Computed values

PBE predicts that a neutral N vacancy in Al2NP (space group R3m) (28-atom cell) has an average outward relaxation of the first-neighbor shell around the defect of 0.081 Å and a maximum host-atom displacement Δr_max of 0.497 Å.
PBEsol predicts that orthorhombic AlCo2Ir (space group Immm, No. 71) has a magnetic moment per atom of 0.85 Bohr magnetons per atom.
PBEsol predicts that the monoclinic NbO5V (010) surface (space group Cm, No. 8) (d_slab = 7.4 Å) has a valence band maximum below the vacuum level of 6.94 eV.
PBE predicts that a neutral indium-on-arsenic antisite defect (In_As) in orthorhombic AsGa2In2P3 (space group Pmm2, No. 25) (32-site supercell, all Δμ = 0 relative to the elemental phases) (remark: doubtful: it includes the strain energy of another functional's geometry) has a formation energy of 2.32 eV.
r2SCAN+D4 gives nitrogen-site silicon (Si_N) (next to 3 Al and 1 Ga) in monoclinic AlGa7N2P6 (space group Cm, No. 8) (1/6 substitution) a total spin magnetic moment of the cell of 1.071 Bohr magnetons and a maximum local spin moment of 0.171 Bohr magnetons.
MACE-MPA-0+D3(BJ) (machine-learned potential) predicts that Ba4Se3S5 (space group P1) has a VRH shear modulus G of 10.56 GPa, an E_Hill of 28.93 GPa, an ω_max(Γ) of the simulation cell of 423.4 cm^-1, a ΔH_mix relative to BaSe2 (C2/c) and BaS2 (C2/c) of 28.69 meV per atom, a VRH Poisson's ratio of 0.370 and a polycrystalline longitudinal elastic wave velocity v_l of 3.471 km s⁻¹.
r2SCAN+D3(BJ)-ATM gives triclinic BaCd4P4Sr (space group P-1, No. 2) a theoretical width of the largest electronic gap close to E_F of 1.175 eV and a theoretical gap between the highest occupied and lowest unoccupied levels of 1.175 eV.
r2SCAN gives rhombohedral CIn2O (space group R3m, No. 160) a N(E) within ~0.2 eV of E_F of 0.190 states/eV per atom.
LAK predicts that tetragonal Co4Fe6NiPd (space group I4/mmm, No. 139) has a N(E) within ~0.4 eV of E_F of 0.467 states/eV per atom, a spin polarization around the Fermi energy of -53.13 % and a maximum local spin moment of 3.179 Bohr magnetons.
LDA gives a neutral La vacancy in LaYAl2O6 (space group R32) (40-atom cell) (remark: doubtful: the moment doesn't fit the electron count, so bands are partly filled on this k-mesh) a total spin magnetic moment of the cell of 2.789 Bohr magnetons and a maximum local spin moment of 0.242 Bohr magnetons.
PBE gives a neutral vacant hafnium site (Va_Hf) (site 3 of 4) in a sheet of Hf6SSe14Ta2Te (24-site supercell, all Δμ = 0 relative to the elemental phases) a formation energy of 4.85 eV.
LDA gives Ru substituting for Co (6-fold site) in Ti4Co7Ge6 (space group Im-3m) (7.14% Ru) an a-axis length of 7.519 Å, an average distance from the dopant site to its 6 nearest neighbors of 2.411 Å and a relative change in volume per atom of 1.286 %.
PET-OMat-S (machine-learned potential) gives a neutral vacant aluminum site (Va_Al) in rhombohedral AlGaO3 (space group R-3, No. 148) (40-site supercell, all Δμ = 0 relative to the elemental phases) a formation energy of 11.55 eV.
PBE gives a neutral aluminum-on-gallium antisite defect (Al_Ga) (site 2 of 6) in monoclinic ordered Ga0.75Al0.25Sb (space group Pm, No. 6) (32-atom supercell) a theoretical gap between the highest occupied and lowest unoccupied levels of 0.000 eV.
PBE+D3(BJ) gives CuPt-ordered In0.5Ga0.5Sb (remark: doubtful: it includes the strain energy of another functional's geometry) an enthalpy of formation of -0.05 eV atom⁻¹.
SevenNet-0 (machine-learned potential) predicts that Ga substituting for Sn (site 3 of 5) in Sn5Ge4Si (space group Cm) (1 in 15) has a ΔE_sub of -0.14 eV.
PBEsol gives the (100) surface of AgBiSCl2 (space group Cmcm) (8.0 Å film) a valence band maximum below the vacuum level of 5.91 eV.
r2SCAN+D3(BJ) gives bismuth-site zirconium (Zr_Bi) in orthorhombic BiCl2CuS (space group Cmcm, No. 63) (dopant: Zr, 25%) a total spin magnetic moment of the cell of 1 Bohr magnetons and a maximum local spin moment of 0.631 Bohr magnetons.
PBE gives the 2H-germanium (0001) surface (6.7-Å-thick slab passivated with hydrogen) a valence band maximum below the vacuum level of 4.56 eV.
MEAM (force field) gives tetragonal Co2FeNi2 (space group I4/mmm, No. 139) (remark: without LO-TO splitting) a highest optical phonon frequency at Γ of 418 cm^-1.
LDA gives monoclinic Se4SnTi (space group C2/m, No. 12) a N(E) within ~0.2 eV of E_F of 0.371 states/eV per atom.
r2SCAN+D3(BJ) gives a two-dimensional crystal of trigonal ordered In0.5Ga0.5S (space group P-3m1, No. 164) (3 ML) (remark: doubtful) an EA of 4.12 eV.
LDA gives tellurium-site chlorine (Cl_Te) in a sheet of HfS2Te (dopant: Cl, 12.5%) a N(E) within ~0.4 eV of E_F of 0.158 states/eV per atom.
PBEsol predicts that a slab model of the (100) surface of InNiPdSb (~7 Å thick, indexed on the ordered crystal's axes) has a N(E) within ~0.2 eV of E_F of 0.440 states/eV per atom.
LDA predicts that a neutral Ge vacancy (site 1 of 5) in Ge5Si7 (space group P3m1) (36-atom cell) has a theoretical gap between the highest occupied and lowest unoccupied levels of 0.000 eV.
In the lab, Sb2SeTe2 (R-3m) shows a band gap of 0.34 eV (296 K, optical transmission). HSE06 predicts that rhombohedral Sb2SeTe2 (space group R3m, No. 160) has a theoretical width of the largest electronic gap close to E_F of 0.455 eV and a theoretical gap between the highest occupied and lowest unoccupied levels of 0.455 eV.
r2SCAN+rVV10 predicts that Bi substituting for Sn (site 4 of 4) in Sn4GeS5Se5 (space group P3m1) (25% Bi) has a theoretical gap between the highest occupied and lowest unoccupied levels of 0.000 eV.
HSE06@PBE predicts that a two-dimensional crystal of HfSe8Sn3 has an EA of 5.56 eV.
MACE-MPA-0 (machine-learned potential) predicts that a neutral hydrogen interstitial (H_i) in cubic magnesium orthosilicate (space group Fd-3m, No. 227) (28-site supercell, all Δμ = 0 relative to the elemental phases) has a formation energy of 1.48 eV.
revPBE gives titanium-site antimony (Sb_Ti) (site 1 of 2) in trigonal BaO9Sr2Ti3 (space group P-3m1, No. 164) (1/9 substitution) (remark: doubtful: it includes the strain energy of another functional's geometry) a ΔE_sub of 7.10 eV.
PBE gives the rhombohedral GePt2SiTi2 (11-20) surface (space group R3m, No. 160) (d_slab = 8.3 Å) (remark: doubtful: the gap is so narrow that the bands may be crossed or inverted) a theoretical E_g of 0.10 eV.
r2SCAN+D3(BJ) predicts that trigonal SeTeZr (space group P3m1, No. 156) has an a-axis length of 3.886 Å and a unit-cell parameter c of 6.480 Å.